DFT results

Calculations on vacancy-ordered double perovskite Cs2HfCl6 with B3PW91 yield a computed band gap of 5.89 eV. As measured, it has an optical gap of 5.6 eV (powder, photoluminescence excitation maximum of the intrinsic 375 nm emission). With rev-vdW-DF2, we obtain for Sr2Ca2IBr7 in Cm a computed band gap of 3.84 eV.